Computed values

Experiment gives MoN (P63mc) a volume of 10.01 Å³/atom (diffraction).
Q: What does PBEsol give for delta-MoN [P63mc]?
A: The volume is 10 A^3/atom.

Task: estimate the r2SCAN+rVV10 result for AcCuTeS [P21/c].
Answer: volume 25 A^3/atom

As measured, Ba2Y(CO3)2F3 (Pbcn) has a volume of 13.87 Å³/atom (diffraction).
Q: What does r2SCAN give for Ba<sub>2</sub>Y(CO<sub>3</sub>)<sub>2</sub>F<sub>3</sub> [Pbcn]?
A: The volume is 14 A^3/atom.

Task: estimate the r2SCAN result for NbZn2Al [P4/mmm].
Answer: volume 15 A^3/atom

Task: estimate the r2SCAN result for Ca<sub>2</sub>As<sub>2</sub>O<sub>7</sub> [C2].
Answer: volume 14 A^3/atom

Q: What does r2SCAN0 give for MnAl<sub>7</sub>F<sub>24</sub> [P-1]?
A: The volume is 11 A^3/atom.

Q: What does r2SCAN give for CsSc<sub>4</sub>Se<sub>4</sub>S<sub>2</sub> [P2/m]?
A: The volume is 27 A^3/atom.

Q: What does r2SCAN give for Na3Ga3SiSe8 [P4/nbm]?
A: The volume is 25 A^3/atom.

Q: What does r2SCAN+U give for Mg<sub>2</sub>HfV<sub>2</sub>O<sub>6</sub> [Pnma]?
A: The volume is 11 A^3/atom.

Task: estimate the r2SCAN result for Ti<sub>2</sub>GeSi [P2<sub>1</sub>/m].
Answer: volume 15 A^3/atom

Q: What does r2SCANh give for K16PdTi15S40 [P1]?
A: The volume is 26 A^3/atom.

Task: estimate the r2SCAN+rVV10 result for KSe2 [Fmmm].
Answer: volume 30 A^3/atom

Task: estimate the r2SCAN result for GaAl(BO<sub>3</sub>)<sub>2</sub> [Cc].
Answer: volume 11 A^3/atom

Task: estimate the HSE06 result for PdMo<sub>2</sub>O<sub>8</sub> [Pnnm].
Answer: volume 16 A^3/atom

Q: What does r2SCAN+rVV10 give for CsRbHf4Zr4N10 [Pmma]?
A: The volume is 14 A^3/atom.

Task: estimate the r2SCAN result for LiMgCuAl [F-43m].
Answer: volume 15 A^3/atom

Task: estimate the r2SCAN result for Ti<sub>6</sub>Sn<sub>2</sub>H [I4/mmm] (spin-unpolarized).
Answer: volume 16 A^3/atom

Task: estimate the r2SCAN result for Ta<sub>2</sub>CoRu [Fm-3m].
Answer: volume 15 A^3/atom

Q: What does r2SCAN give for Sc<sub>9</sub>V<sub>6</sub>C<sub>14</sub> [C2/m]?
A: The volume is 11 A^3/atom.

Q: What does r2SCAN give for Au<sub>2</sub>InTe<sub>6</sub> [P-31m]?
A: The volume is 28 A^3/atom.

Measurements on K2TeO4 (Pnma) find a volume of 18.52 Å³/atom (diffraction).
Task: estimate the r2SCAN result for K<sub>2</sub>TeO<sub>4</sub> [Pbcn].
Answer: volume 16 A^3/atom

Q: What does r2SCAN+rVV10 give for K2Cd3Te4 [C2/c]?
A: The volume is 35 A^3/atom.

Q: What does r2SCAN give for CsAs2S3 [Pmmn]?
A: The volume is 33 A^3/atom.

Task: estimate the r2SCAN+rVV10 result for Sr<sub>20</sub>Ag<sub>33</sub> [C2/m].
Answer: volume 27 A^3/atom

When NiS (R3m) is measured, the volume is 13.96 Å³/atom (diffraction).
Task: estimate the r2SCAN result for NiS [Cmcm].
Answer: volume 14 A^3/atom

Task: estimate the r2SCAN result for Pa<sub>4</sub>N<sub>5</sub>Te<sub>3</sub> [P4/nmm].
Answer: volume 19 A^3/atom

Task: estimate the HSEsol result for RhNbO<sub>4</sub> [Pna2<sub>1</sub>].
Answer: volume 11 A^3/atom

Measurements on AgGaS2 (I-42d) find a volume of 21.30 Å³/atom (diffraction).
Q: What does r2SCAN give for chalcopyrite AgGaS<sub>2</sub>?
A: The volume is 22 A^3/atom.

Q: What does r2SCAN give for YPd<sub>5</sub>As [P4/mmm]?
A: The volume is 17 A^3/atom.

When Zr3N4 (I-43d) is measured, the volume is 10.94 Å³/atom (diffraction).
Task: estimate the PBEsol result for Zr<sub>3</sub>N<sub>4</sub> [R-3m].
Answer: volume 12 A^3/atom

Task: estimate the r2SCAN+rVV10 result for CsCr<sub>6</sub>Ge<sub>5</sub>Te<sub>18</sub> [P-3m1].
Answer: volume 33 A^3/atom

Q: What does r2SCAN give for Ni31B30 [C2/m]?
A: The volume is 8 A^3/atom.